- GaCuMn₂N (P4/mmm, No. 123): DFT-HSE06 (remark: not the ground state) magnetic moment 1.44 μB per atom
- Sc₂SSe₂ (Immm, No. 71): WC volume 22.1 Å³ per atom
- Mn₃Mg₂S₂Te₃ (R3m, No. 160): MACE-MPA-0 (machine-learned potential) formation energy -0.58 eV per atom
- Sr4Ca4Mg3Ag (P1), at 2 GPa: DFT-r2SCAN (remark: doubtful: the cells may differ in a second way, such as a distortion that only some of them made, so their differences needn't come from the stated change) density 2.728 g/cm³, mean distance to the nearest neighbour 3.216 Å, shortest distance from Mg to its first shell of neighbours 2.925 Å, longest distance from Mg to its first shell of neighbours 3.799 Å, change in volume -12.06 %
- NaUO4 (R-3m), +1.2% biaxial strain in the (0001) plane: rVV10+SOC volume 13.6 Å³ per atom; vs experiment: unstrained NaUO4 (R-3m): volume = 13.28 Å³/atom (diffraction)
- C₄H₄N₈ (P2₁/c, No. 14), at 1 GPa: DD-RSH-CAM theoretical band gap 4.94 eV
- ZnCo₂W (P4/mmm, No. 123), -2.4% biaxial strain in the (001) plane: rMS-RPBEl volume 12.0 Å³ per atom
- Ga₅Te₆ (C2/m, No. 12): HSE12s density of states within about 0.4 eV of the Fermi level 0.257 states/eV per atom
- In4AlP2As3 (R3m): DFT (LDA) (remark: doubtful: the gap is so narrow that the bands may be inverted) electron effective mass 0.03 electron masses
- TiCuInCl₆ (P312, No. 149), +0.75% biaxial strain in the (0001) plane: PET-OMAD-S (machine-learned potential) energy relative to the unstrained cell 0.340 meV/atom, mean in-plane stress, positive in tension 0.270 GPa
- GaNi₃ (I4/mmm, No. 139), +0.75% uniaxial strain along [110]: PET-MAD-S 1.6 (machine-learned potential) volume 11.1 Å³ per atom
- VTe2 (Pnnm): PBEsol+DMFT (remark: not the ground state) largest lasting moment of a d shell in the paramagnet 1.207 μB, largest instantaneous moment of a d shell 2.223 μB, mass enhancement of the quasiparticles 2.691